Compound, Space group, System, Method, Atomic volume [Å3/atom], expt.
BaSrNb2O6, No. 123, -, MACE-MPA-0 (machine-learned potential), 13.9, -
CoP, Fm-3m, -, r2SCAN, 12.2, CoP (Pnma): volume 11.66 Å³/atom (diffraction)
ScLiH2F2, No. 160, -, optB88-vdW, 10.7, -
BST50 (BaSrTi2O6), No. 123, -3% biaxial strain in the (110) plane, PET-MAD-S 1.6 (machine-learned potential), 11.8, -
C3Ge2Si, P3m1, -, LDA, 11.0, -
lithium chloride (LiCl), No. 186, -, PBEsol, 20.1, LiCl (Fm-3m): volume 17.00 Å³/atom (diffraction)
HfWO5, No. 6, -1.2% uniaxial strain along [001], PET-OMAD-S (machine-learned potential), 13.5, -
Na4AgAlSn2, No. 12, -, PET-OMAD-S (machine-learned potential), 26.0, -
ordered Ta0.5Nb0.5N, No. 187, +2.4% uniaxial strain along [1-100], WC, 10.9, -
ordered HfS0.25Se1.75, No. 8, +1.2% biaxial strain in the (100) plane, PBE+D3(BJ), 24.3, -
PdFe2, No. 69, -, AM05, 12.6, -
GaAl3Sb2As2, No. 6, -, PET-OMat-S (machine-learned potential), 26.8, -